First-principles data

Cd4S2SeTe in R3m, +1.5% uniaxial strain along [1-100], other dimensions held; PBEsol (remark: without LO-TO splitting); highest zone-center phonon frequency: 281 cm-1
CS14 in No. 166, at a pressure of 6 GPa; rVV10; volume: 20.4 Å³/atom; vs experiment: CS14 (R-3m) at ambient pressure: volume 25.30 Å³/atom (diffraction)